Compound, Space group, System, lab value, Functional, Remark, Result
orthorhombic Cs4Li2PBi, Amm2, -, -, r2SCAN meta-GGA, -, E_form -0.5 eV/atom
monoclinic MoTaSnS6, Cm, -, -, r2SCAN+rVV10, -, ρ 5.385 g/cm3; average nearest-neighbour interatomic distance 2.466 angstrom; unit cell dimension a 18.22 angstrom; unit-cell edge length b 3.412 angstrom; lattice constant c 5.833 angstrom; angle β between the conventional lattice vectors a and c 90.37 °
trigonal RbCuScF6, P312, -, -, SevenNet-l3i5 (machine-learned potential), -, cell volume per atom 18 Å³/atom
Ni2CuTi5, Imm2, -, -, r2SCAN+rVV10, -, E_form -0.1 eV/atom
tetragonal MoCo3Si5, I-4m2, -, -, GFN1-xTB (tight binding), -, lowest optical-branch frequency at the BZ center (negative for an imaginary mode) 82.34 cm⁻¹
tetragonal TaAlW2Mo2, I4/mmm, -, -, EAM (force field), -, "single-crystal elastic constant C44 95.32 GPa; Poisson's ratio νH in the Hill approximation 0.323; polycrystalline longitudinal elastic wave velocity vl 5.144 km/s; speed of sound (shear waves, polycrystal) 2.629 km/s; Debye temperature ΘD from the average sound velocity 344.3 K"
chalcopyrite ZnGeAs2, I-42d, -, "density 5.26 g/cm³ (298 K, pycnometry), a = 5.672, c = 11.153 Å (chalcopyrite, 298 K)", GGA-PBEsol, -, ρ 5.325 g/cm3; average nearest-neighbour interatomic distance 2.440 angstrom; unit cell dimension a 5.661 angstrom; lattice constant c 11.20 angstrom; mean distance between the zinc site and the 4 closest atoms 2.437 angstrom
triclinic C10H14O4Pt, P-1, at 1.5 GPa, "C10H14O4Pt (P-1): a = 5.724, b = 7.075, c = 7.942 Å (single crystal, 200 K, single-crystal X-ray diffraction, on the paper's own axes)", r2SCAN+rVV10, -, unit cell dimension a 5.428 angstrom; unit-cell edge length b 6.568 angstrom; lattice constant c 7.729 angstrom; ρ 2.722 g/cm3; average nearest-neighbour interatomic distance 1.172 angstrom; minimum first-shell distance around C 1.081 angstrom
Ag, -, +0.75% biaxial strain in the (110) plane, "unstrained Ag (Fm-3m): band gap 0 eV (a metal, no gap)", GGA-PBEsol, -, calculated band-gap energy 0.0 eV
triclinic C2H6N10O2, P-1, at 1.5 GPa, -, r2SCAN+D3(BJ), doubtful: two programs disagree under rVV10, harmonic average of the effective mass of holes over crystal directions 3.347 mₑ
orthorhombic TiW2TaSi4, Pmm2, -, -, PET-OMAD-S (machine-learned potential), -, lowest optical-branch frequency at the BZ center (negative for an imaginary mode) 85.98 cm⁻¹
tetragonal TaIr2Al5, I4/mmm, -, -, AM05, -, electronic DOS in a window of about ±0.2 eV centered on the Fermi energy 0.154 states/eV per atom